DFT results

HfSe2 (P63/mmc); PBE+D3(BJ); formation energy: -1.16 eV/atom
Au8TeS3Se4 (P3m1); r2SCAN+D3(BJ); volume: 23.9 Å³/atom
PbMgBr2I2 (Pmm2); MACE-MPA-0+D3(BJ) (machine-learned potential) (remark: doubtful: it relaxed to a cell whose proportions differ from the given one's by over 8%); formation energy: -1.18 eV/atom
LaNiSnH2 (P63/mmc); DFT (PBE); lattice constant a: 4.444 Å; lattice constant c: 8.731 Å; density: 7.080 g/cm³; mean distance to the nearest neighbour: 1.999 Å; shortest distance from H to its first shell of neighbours: 1.599 Å; longest distance from H to its first shell of neighbours: 1.599 Å
KAgO (I4/mmm); DFT (PBE); formation energy: -0.83 eV/atom
TiW (Pm-3m), +2.4% uniaxial strain along [111]; SevenNet-0 (machine-learned potential); volume: 15.8 Å³/atom
W2CoB2 (Immm); DFT (PBEsol); volume: 10.1 Å³/atom [expt.: volume = 10.26 Å³/atom (diffraction)]
AlS, nanosheet; LDA+SOC; calculated smallest direct gap: 2.616 eV